First-principles data

SrCr3Fe4O12 [Im-3]
functional: r²SCAN
maximum site-projected spin moment: 3.960 μB

tetragonal Ga5CoY [P4/mmm]
functional: PBE
lattice parameter along the a axis: 4.228 Å
lattice parameter c: 6.834 Å
density: 6.749 g/cm3
average nearest-neighbor distance: 2.623 Å
experiment: a = 4.213, c = 6.793 Å (HoCoGa5-type tetragonal, single crystal, 296 K, single-crystal X-ray diffraction)

ZnGeN2 [P-6m2], at 6 GPa
functional: PBE+D3(BJ)
lattice parameter along the a axis: 3.220 Å
lattice parameter c: 5.370 Å
density: 5.718 g/cm3
average nearest-neighbor distance: 1.859 Å
d_min(N–first shell): 1.859 Å
longest N–neighbour distance in the first coordination sphere: 1.859 Å

monoclinic Pt4GeSi3 [Pm]
functional: PBE
volume: 15.8 Å³/atom

ZnGeTe2 [P4/mmm]
functional: PET-OMat-S (machine-learned potential)
volume: 25.5 Å³/atom

orthorhombic VTaO5 [Cmmm], at 1.5 GPa
functional: PBEsol
electronic DOS in a window of about ±0.4 eV centered on the Fermi energy: 0.143 states/eV per atom

rhombohedral Ir3Zr2Li3B [R3m]
functional: LDA
remark: doubtful: it includes the strain energy of another functional's geometry
ΔH_f: -0.41 eV atom⁻¹

orthorhombic InBAsP [Pmm2]
functional: PBE
remark: without LO-TO splitting
maximum zone-center phonon frequency (no LO-TO splitting): 595 1/cm

tetragonal TiHfPbSrO6 [I-4], -2% biaxial strain in the (100) plane
functional: PBEsol
elastic strain energy: 11.79 meV atom⁻¹
⟨σ_∥⟩ (tension positive): -7.426 GPa

rhombohedral V2Cr3N5 [R-3m], at 15 GPa
functional: PBEsol
volume: 8.1 Å³/atom

Pb3Cd3S2Se4 [P4mm], +0.8% biaxial strain in the (110) plane
functional: r²SCAN
remark: doubtful: the result may have an error that comes from the set-up or the analysis
longest Pb–neighbour distance in the first coordination sphere: 3.329 Å

monoclinic Na6GeWO8 [P2]
functional: PET-OMat-S (machine-learned potential)
volume: 12.4 Å³/atom

rock salt lithium hydride, -1% biaxial strain in the (001) plane
functional: PBE
ε_∞ (isotropic average): 4.459
n_avg (long-wavelength limit, mean over directions): 2.112
birefringence (n_e − n_o): 0.023
experiment: unstrained LiH (Fm-3m): refractive index 1.9 (prism indices at 436-589 nm extrapolated to infinite wavelength); unstrained LiH (NaCl type, Fm-3m): electronic permittivity 3.6 (infrared reflectivity oscillator fit)

Ag3As [Pmm2]
functional: PBEsol
lowest zone-centre optic mode frequency (negative when imaginary): 57.62 1/cm

cubic NiFe [Pm-3m]
functional: EAM (force field)
volume: 11.6 Å³/atom
experiment: NiFe (P4/mmm): volume 11.49 Å³/atom (diffraction)

tetragonal Sn2Fe5ScC2 [I4/mmm]
functional: PBE
remark: not the ground state
ΔH_f: 0.00 eV atom⁻¹